{"formula": "Ba4CaZr5O15", "sg": "Cmmm", "xc": "BLYP", "calculated electronic band gap [eV]": 3.13}
{"formula": "TaTe4", "sg": "P4/mcc", "case": "-3.6% biaxial strain in the (001) plane, other dimensions held", "xc": "HSE06 hybrid DFT", "calculated electronic band gap [eV]": 0.00, "lab value": "unstrained TaTe4 (P4/mcc): band gap = 0 eV (metallic, no gap)"}
{"formula": "GaAl6SbAs6", "sg": "Cm", "xc": "AM05", "calculated electronic band gap [eV]": 1.22}
{"formula": "Ga4PAs3", "sg": "Pm", "xc": "GW (G0W0 from PBE)", "calculated electronic band gap [eV]": 1.46, "lab value": "Ga4PAs3 (alloy, F-43m): band gap = 1.72 eV (film, photoluminescence)"}
{"formula": "PtZnO2", "sg": "P4/nmm", "case": "-2.25% biaxial strain in the (001) plane", "xc": "HSE06@PBE", "calculated electronic band gap [eV]": 2.28}
{"formula": "Cs2NaAlCl6", "sg": "Fm-3m", "xc": "HSE06 hybrid DFT", "calculated electronic band gap [eV]": 5.59}
{"formula": "Sn7ZnO8", "sg": "Cm", "xc": "DFT-LDA", "calculated electronic band gap [eV]": 0.38}
{"formula": "BaSrCuO3", "sg": "Imm2", "case": "+1% biaxial strain in the (001) plane", "xc": "DFT (PBE)", "calculated electronic band gap [eV]": 0.00}